Calculated properties

Boltzmann equation in PET-MAD, on a structure that the potential relaxed and DFT didn't predicts that trigonal Ca₃Ga₂Ge₄O₁₄ (P321, No. 150) (temperature: 300) has a share of the lattice thermal conductivity that is tunnelling between modes at 300 K by the Boltzmann equation in a learned potential of 47.79 %, a share of the heat-carrying phonons' scattering that is by four-phonon collisions at 300 K by the Boltzmann equation in a learned potential of 10.2 %, a free path beyond which half of the heat is carried at 300 K by the Boltzmann equation in a learned potential of 1.9 nm, a lattice thermal conductivity along a at 300 K by the Boltzmann equation in a learned potential of 1.11 W/(m K), a lattice thermal conductivity along b at 300 K by the Boltzmann equation in a learned potential of 1.11 W/(m K) and a lattice thermal conductivity along c at 300 K by the Boltzmann equation in a learned potential of 1.75 W/(m K).
r2SCAN+rVV10, with independent particles predicts that monoclinic AsTe₃Zr₃ (P2₁/m, No. 11) has a film's extinction coefficient k at 193 nm of 2.13, a film's refractive index n at 193 nm of 1.66 and a thickness for an optical density of 3 at 193 nm of 51 nm.
r2SCAN predicts that a (100)-oriented surface of tetragonal B₂Co₄Mn₂NiSi (P4/mbm, No. 127) has a surface energy of 2.64 J/m2.
r2SCAN gives orthorhombic C₃Ta₂Zr (Immm, No. 71) a bulk modulus of 302 GPa.
r2SCAN predicts that orthorhombic Cu₂GeS₂Te₂Zn (Pmn2₁, No. 31) has a density of 5.36 g/cm³, an energy above competing phases of 54 meV/atom and a cohesive energy of 3.31 eV/atom.
MPB, on r2SCAN with the gap of HSE06 gives monoclinic N₃Sr₂Ta (C2/c, No. 15) a shortest wavelength at which a waveguide's dispersion is anomalous of 697 nm.
HSE06 predicts that trigonal Cl₂GeHo₂ (P-3m1, No. 164) (remark: 4f levels left out) has a theoretical least direct gap of 1.04 eV.
HSE06+D3 predicts that Ag2HgGeTe2S2 (C2) has a theoretical least direct gap of 0.93 eV, a density of 6.52 g/cm³ and an energy above competing phases of 61 meV/atom.
Boltzmann equation in r2SCAN+U, with Mg's mass set to 52 gives monoclinic MgO₅Ti₂ (C2/c, No. 15) (temperature: 300, mass of: Mg, mass: 52.0) a share of the lattice thermal conductivity that is tunnelling between modes at 300 K by the Boltzmann equation in r2SCAN+U, with one element's mass changed of 9.45 %, a share of the heat-carrying phonons' scattering that is by four-phonon collisions at 300 K by the Boltzmann equation in r2SCAN+U, with one element's mass changed of 4.8 %, a free path beyond which half of the heat is carried at 300 K by the Boltzmann equation in r2SCAN+U, with one element's mass changed of 32.8 nm, a lattice thermal conductivity along a at 300 K by the Boltzmann equation in r2SCAN+U, with one element's mass changed of 7.22 W/(m K), a lattice thermal conductivity along b at 300 K by the Boltzmann equation in r2SCAN+U, with one element's mass changed of 7.21 W/(m K) and a lattice thermal conductivity along c at 300 K by the Boltzmann equation in r2SCAN+U, with one element's mass changed of 8.40 W/(m K).
vdW-DF-cx predicts that orthorhombic TaTe₅ (Cmcm, No. 63) has an energy of formation of -0.15 eV/atom.
HSE06 with spin-orbit coupling where it matters, at 300 K predicts that tetragonal AgAl₃As₂Te₂ (P-4m2, No. 115) has a density-of-states mass of the electrons in HSE06 of 0.75 mₑ.
r2SCAN predicts that Li3DyP2 (P-3m1) has a lattice thermal conductivity along a at 300 K by the Boltzmann equation in r2SCAN of 4.59 W/(m K), a lattice thermal conductivity along b at 300 K by the Boltzmann equation in r2SCAN of 4.59 W/(m K), a lattice thermal conductivity along c at 300 K by the Boltzmann equation in r2SCAN of 3.58 W/(m K), a free path beyond which half of the heat is carried at 300 K by the Boltzmann equation in r2SCAN of 37.5 nm, a mean lattice thermal conductivity with one isotope of each element at 300 K by the Boltzmann equation in r2SCAN of 4.31 W/(m K) and a share of the heat-carrying phonons' scattering that is by four-phonon collisions at 300 K by the Boltzmann equation in r2SCAN of 8.4 %.
r2SCAN with independent particles and HSE06's gap, at long wavelengths gives CsMnH3 (R-3m) a long-wave birefringence by independent particles of 0.267 and a long-wave refractive index by independent particles of 2.03.
r2SCAN+rVV10 gives trigonal BaBi₄Mg₅ (P-3m1, No. 164) an energy of formation of -0.54 eV/atom.
r2SCAN+rVV10 gives a (103)-oriented surface of orthorhombic GaKSb₄ (Pnma, No. 62) a surface energy of 0.58 J/m2.
Boltzmann equation in r2SCAN+rVV10 gives tetragonal As₂CuGa₃Te₂ (P-4m2, No. 115) a share of the lattice thermal conductivity that is tunnelling between modes at 300 K by the Boltzmann equation in r2SCAN of 0.48 %, a ratio of the best direction's lattice thermal conductivity to the worst's at 300 K by the Boltzmann equation in r2SCAN of 1.60, a lattice thermal conductivity in its worst direction at 300 K by the Boltzmann equation in r2SCAN of 9.80 W/(m K), a mean width of the phonons, as a share of their frequency, at 300 K by the Boltzmann equation in r2SCAN of 0.70 %, a mean lattice thermal conductivity at 300 K by the Boltzmann equation in r2SCAN of 13.72 W/(m K) and a mean lattice thermal conductivity in r2SCAN with dispersion forces at 300 K in grains of 20 nm of 3.17 W/(m K).
r2SCAN predicts that rhombohedral Al₅Dy₉S₂₁ (R3, No. 146) has an electronic permittivity by r2SCAN of 6.27.
phonons at Γ and the response to a field (r2SCAN+rVV10) gives tetragonal Ga₂Se₂Te (I4₁md, No. 109) a static permittivity, as AMSET was given it of 8.9 and a polar phonon's effective energy of 24 meV.
HSE06 gives monoclinic Gd₂O₃ a theoretical least direct gap of 5.51 eV and a theoretical band gap with spin-orbit coupling of 5.31 eV. In the lab, it shows an optical gap of 5.1 eV (roughly, at an unstated temperature, by electron energy-loss spectroscopy, on a thinned polycrystal).
HSE06 predicts that rhombohedral CsF₆Sb (R-3, No. 148) has a theoretical band gap of 7.45 eV.
r2SCAN predicts that V3O7 (I4/mmm) has a width of the clear window above the lowest plasmon of 0.03 eV, a width of the hyperbolic range of photon energy of 0.64 eV, a chroma C* of 9, a lightness L* of 52, a redness a* of -4 and a yellowness b* of -8.
r2SCAN gives cubic NbOZr₃ (Pm-3m, No. 221) an energy of formation of -1.12 eV/atom.
r2SCAN predicts that the (110) surface of Na2Pt4Sb3 (Cmce) has a surface energy of 0.69 J/m2.
r2SCAN predicts that tetragonal AlMn₆Si (P4/mmm, No. 123) has a ratio of the second-greatest to the greatest of the three principal plasma energies of 1, a share of sunlight that a flat surface absorbs of 46 %, a transmittance of daylight through a film 10 nm thick of 21 %, a plasmonic quality −ε1/ε2 at 633 nm of 0.00, a reflectance at 633 nm of 53 % and a contrast of the reflectance between polarisations at 633 nm of 5 points.
r2SCAN predicts that tetragonal As₄In₂SnZn (I-42m, No. 121) has a volume of 26.9 Å³/atom.
HSE06 predicts that tetragonal HgNa₂S₄Sn (I-4, No. 82) has a volume of 27.2 Å³/atom.
r2SCAN+rVV10 gives AcN (P63mc) a lattice thermal conductivity in its best direction at 300 K by the Boltzmann equation in r2SCAN of 26.71 W/(m K).
HSE06 predicts that orthorhombic CdCu₂S₂Se₂Si (Pmn2₁, No. 31) has a net moment of 0.00 μB/atom.
AMSET (on r2SCAN's bands) gives Sm2S3 (Pnma) a mobility of electrons in the photodiode of 75.9 cm²/(V s) and a mobility of holes in the photodiode of 25.5 cm²/(V s).
r2SCAN+rVV10 gives trigonal GaGeHLa (P3m1, No. 156) a density of 6.56 g/cm³, an energy above competing phases of 58 meV/atom, a cohesive energy of 4.06 eV/atom and a states at Fermi level of 0.41 per eV per atom.
r2SCAN predicts that orthorhombic CaHfO3 (Pnma) has a lattice thermal conductivity in its best direction at 300 K by the Boltzmann equation in r2SCAN of 5.26 W/(m K).
r2SCAN+rVV10 gives monoclinic Na₂S₃Zr (C2/m, No. 12) an energy of formation of -1.72 eV/atom.